Within MACE-MPA-0 (machine-learned potential), RuBC (space group Pmm2) (1 + 1 superlattice) is found to have a bulk modulus of 328 GPa.

Within r2SCAN, MgCu2-type lanthanum dialuminide is found to have a bulk modulus of 71 GPa. In experiments on it, the bulk modulus is 69 GPa.

orthorhombic FeAuGa2 (space group Pmma, orthorhombic) was studied in PET-OMat-S (machine-learned potential), where its bulk modulus equals 110 GPa.

rhombohedral CeSnO4 (space group R-3m, rhombohedral) (SL with (m, n) = (1, 1)) was studied in rev-vdW-DF2, where its bulk modulus equals 161 GPa.

monoclinic MgPb2SnSe2S2 (space group P21/m, monoclinic) (SL with (m, n) = (2, 2)) was studied in MACE-MPA-0 (machine-learned potential), where its bulk modulus equals 43 GPa.

Within SevenNet-l3i5 (machine-learned potential), LiNbO3-type magnesium metatitanate is found to have a bulk modulus of 154 GPa. In the lab, MgTiO3 (R-3) shows a bulk modulus of 161 GPa (single crystal, high-pressure single-crystal X-ray diffraction).

Within PBEsol, hexagonal NaLiB2C2 (space group P-6m2, hexagonal) (SL with (m, n) = (2, 2)) is found to have a bulk modulus of 148 GPa.

Within LDA, zinc blende mercuric selenide is found to have a bulk modulus of 58 GPa. In experiments on HgSe (F-43m), the bulk modulus is 50 GPa (zincblende).

Within PBEsol, tetragonal Pt4CoNi (space group P4/mmm, tetragonal) (SL with (m, n) = (1, 1)) is found to have a bulk modulus of 264 GPa.

Mn2Co2SiGe (space group P-6m2) (1 + 1 superlattice) was studied in MACE-MPA-0 (machine-learned potential), where its bulk modulus equals 145 GPa.

tetragonal SrCaGe2N2 (space group P4mm, tetragonal) (SL with (m, n) = (1, 1)) was studied in r2SCAN, where its bulk modulus equals 78 GPa.

Within SevenNet-0 (machine-learned potential), monoclinic MnZnMo2O8 (space group P2, monoclinic) (SL with (m, n) = (1, 1)) is found to have a bulk modulus of 116 GPa.

monoclinic Mn2CoNiSi2 (space group P21/c, monoclinic) (SL with (m, n) = (2, 2)) was studied in PET-OMat-S (machine-learned potential), where its bulk modulus equals 156 GPa.

CdHgTe2 (space group P3m1) (2 + 2 superlattice) was studied in Stillinger-Weber (force field), where its bulk modulus equals 42 GPa.

Within MACE-MPA-0 (machine-learned potential), monoclinic IrPtSi2 (space group P21/c, monoclinic) (SL with (m, n) = (2, 2)) is found to have a bulk modulus of 207 GPa.

Within MACE-MPA-0 (machine-learned potential), trigonal YLu (space group P-3m1, trigonal) (SL with (m, n) = (2, 2)) is found to have a bulk modulus of 50 GPa.